Computed values

| Formula | Space group | Case | Theory | Volume [Å³ per atom] | observed |
|---|---|---|---|---|---|
| Fe₃(HPO₄)₂(OH)₅·H₂O | P1 | - | r²SCAN+rVV10 | 9.2 | - |
| chalcopyrite GaLiTe₂ | - | - | DFT (PBE) | 30.7 | - |
| Hf₅MgTe₂ | I4/mcm | spin-restricted | r²SCAN+rVV10 | 21.1 | - |
| Br₂CsIn | Amm2 | - | r²SCAN+rVV10 | 35.7 | - |
| BaLaN₅Ta₂ | P4/mmm | - | DFT (r2SCAN) | 14.8 | - |
| Al₂Li₁₃Si₂ | R-3m | - | DFT (PBE) | 15.9 | - |
| TiO2 | P-3m1 | - | DFT (r2SCAN) | 12.2 | TiO2 (P42/mnm): volume 10.38 Å³/atom (diffraction) |
| NaMnSbO3 | P-1 | - | r²SCAN+U | 15.3 | - |
| Y2NiPd3In2 | P-4m2 | - | DFT (r2SCAN) | 18.7 | - |
| Br₆Rb₃Sc | P2₁/c | - | DFT (PBE) | 39.4 | - |
| B₂BaO₆Si | P2₁/c | - | DFT (r2SCAN) | 11.4 | - |
| F₆Li₂Mn | Im-3 | - | DFT (r2SCAN) | 36.9 | F6Li2Mn (P-3m1): volume 10.44 Å³/atom (diffraction) |
| Al₃Ni₂Th | P6/mmm | - | DFT (r2SCAN) | 16.4 | - |
| TcTi₂ | I4/mmm | - | DFT (PBEsol) | 15.2 | - |
| F₆GaPbTl | P3 | - | DFT (PBE) | 15.8 | - |
| CdFe₂O₄ | R3m | - | DFT (r2SCAN) | 11.8 | - |
| Sc3Ni3SiAs2 | P-62m | - | DFT (r2SCAN) | 14.9 | - |
| CaCu5-type Cu₅Y | - | - | DFT (PBE) | 15.0 | volume 14.76 Å³/atom (diffraction) |
| Cl₄Mn₃Te | P3m1 | - | r²SCAN+U+rVV10 | 23.6 | - |
| MnO₆Sr₂Zr | C2/m | - | DFT (r2SCAN) | 12.3 | - |
| VNiGa | F-43m | - | DFT (r2SCAN) | 14.0 | - |
| O₆P₂Sr₃V₂ | C2/m | - | r²SCAN+U | 16.6 | - |
| INaO₄ | Pnc2 | - | DFT (r2SCAN) | 12.7 | INaO4 (I41/a): volume 14.18 Å³/atom (diffraction) |
| AuBa₂LuO₄ | P4/mmm | - | r²SCANh | 19.2 | - |
| F₃La | I4/mmm | - | DFT (r2SCAN) | 12.3 | F3La (P-3c1): volume 13.69 Å³/atom (diffraction) |
| Br₂FK | P4/mmm | - | r²SCAN+rVV10 | 26.5 | - |
| Ag₃F₇Ni₂ | C2/m | - | r²SCAN+U | 13.8 | - |
| cubic CsF₃Pb | - | - | r²SCAN+rVV10 | 22.1 | volume 22.12 Å³/atom (diffraction) |
| BrF₄Rb | I4/mcm | - | r²SCAN+rVV10 | 18.9 | - |
| B₂Hf₃Ni₂Os₃ | P2/m | - | DFT (r2SCAN) | 13.5 | - |
| GeNi₂Sc₂Te | R-3m | - | DFT (r2SCAN) | 17.8 | - |
| B₂H₁₃Li₃Zn₂ | C2 | - | DFT (PBE) | 10.4 | - |